Computed values

GaCuTi4N2 (P-6m2, No. 187), (11-20) slab, 5.9 Å film by HSE06 (remark: doubtful: it includes the strain energy of another functional's geometry) → surface formation energy 2.1 J m⁻²
HfSn3S7Se (Cm), neutral Se-on-S antisite (site 2 of 7), 24-atom cell, from the pure elements by HSE06+D3(BJ) (remark: doubtful: it includes the strain energy of another functional's geometry) → defect formation energy 0.3 eV
ZnSiO3 (Pnc2), (010) surface, 7.2 Å film by HISS → EA 2.8 eV
Heusler FeCo2Si by TASK → density of electronic states g(E) within roughly 0.4 eV on either side of the Fermi level 0.202 states/eV per atom, spin polarization ratio near the Fermi energy 29.84 %, maximum site-projected spin moment 3.176 μ_B [observed: ordered moment = 2.6 μB (L2_1 full Heusler, for Fe, 300 K, XMCD at L2)]
δ-lithium aluminium oxide, (110) slab, 8.2 Å film by GW (G0W0@r2SCAN) (remark: doubtful) → calculated band gap 6.8 eV
Zr5C4N (C2/m, No. 12), V_C⁰ defect (site 1 of 2), 30-atom cell by SG4 → density of electronic states g(E) within roughly 0.4 eV on either side of the Fermi level 0.236 states/eV per atom
columbite titanium(IV) oxide, Co_Ti defect, 12.5% Co by HSE12 (remark: doubtful) → calculated width of the largest electronic gap close to E_F 1.955 eV [observed: TiO2 (Pbcn): optical gap = 3.18 eV (nanostructure, roughly, taken as an indirect gap, at an unstated temperature, by EELS and diffuse reflectance, on a nanocrystalline powder)]
MgHg2ZnS4 (R3m), (11-20) surface, 8.0 Å film by HSE06 → calculated lowest direct bandgap 2.492 eV